DFT results

ordered TiTa₀.₇₅Nb₀.₂₅C₂ (No. 2) / r2SCAN / unit-cell edge length a: 3.115 Å / b lattice parameter: 5.398 Å / lattice constant c: 10.30 Å
CuCaSrGe₂Si (No. 69), Na replacing Ca (Na_Ca), substitution level 1/4 / r2SCAN / unit-cell edge length a: 8.273 Å / b lattice parameter: 9.053 Å / lattice constant c: 14.29 Å / average distance from the dopant site to its 12 nearest neighbors: 3.280 Å / change in average atomic volume: 0.246 %
ordered Cd₀.₅Hg₀.₅S₀.₂₅Se₀.₇₅ (No. 160) / r2SCAN / unit-cell edge length a: 4.316 Å / lattice constant c: 42.25 Å
ordered RbMg₀.₅Zn₀.₅F₃ (No. 123) / r2SCAN / unit-cell edge length a: 5.773 Å / lattice constant c: 4.078 Å
MgY2CoC (P4/mmm), Mn substituting for Co, 1 in 6 / r2SCAN / unit-cell edge length a: 5.075 Å / lattice constant c: 3.667 Å / average distance from the dopant site to its 2 nearest neighbors: 1.842 Å / change in average atomic volume: 0.185 %
L12 SnNi₃, Zr replacing Ni (Zr_Ni), substitution level 1/24 / r2SCAN / unit-cell edge length a: 3.731 Å / average distance from the dopant site to its 12 nearest neighbors: 2.718 Å / change in average atomic volume: 3.473 %
Ag₂MgGeS₄ (No. 82), Pb replacing Ge (Pb_Ge), substitution level 1/5 / r2SCAN / unit-cell edge length a: 5.771 Å / lattice constant c: 10.95 Å / average distance from the dopant site to its 4 nearest neighbors: 2.520 Å / change in average atomic volume: 1.883 %
PbFAt, atomically thin sheet / r2SCAN / unit-cell edge length a: 4.238 Å / distance between the outermost atomic planes: 6.327 Å
hexagonal GaInO₃ (No. 194), Pb replacing In (Pb_In), 16.7% Pb substitution / r2SCAN / unit-cell edge length a: 3.345 Å / lattice constant c: 12.12 Å / average distance from the dopant site to its 6 nearest neighbors: 2.336 Å / change in average atomic volume: 2.098 %
Au₅Zn₂Ga₂ intermetallic, (001)-oriented film, roughly 10 angstroms thick, using the ordered phase's crystallographic axes / PBEsol / unit-cell edge length a: 4.049 Å / b lattice parameter: 14.39 Å / ⟨dNN⟩: 2.567 Å / distance between the outermost atomic planes: 8.418 Å
WMo3Se5Te3 (Pm) / r2SCAN+D3(BJ) / unit-cell edge length a: 5.861 Å / b lattice parameter: 3.388 Å / lattice constant c: 13.46 Å
VCo3 (Pm-3m) / r2SCAN / unit-cell edge length a: 3.476 Å / crystallographic density Dx: 9.005 g/cm^3 / ⟨dNN⟩: 2.458 Å / average distance d_avg from Co to the 12 nearest atoms: 2.458 Å; vs experiment: a = 3.562 Å (polycrystal, X-ray diffraction)